[vdW-DF3-opt2] RuO2 in Pa-3: formation energy = -1.18 eV/atom [experiment: RuO2 (P42/mnm): formation enthalpy = -305.1 kJ/mol (298 K, Kubaschewski thermochemical tables)]
[QSGW] c-zirconium(IV) nitride in I-43d, based on the r2SCAN crystal structure: theoretical band gap = 1.96 eV [experiment: band gap = 1.6 eV (cubic (c-Zr3N4))]
[vdW-DF2] α-KYbW: volume = 14.0 Å³/atom
[B3LYP] cubic KI (potassium iodide) in Fm-3m: theoretical band gap = 5.11 eV [experiment: band gap = 6.2 eV (B1 (NaCl-type))]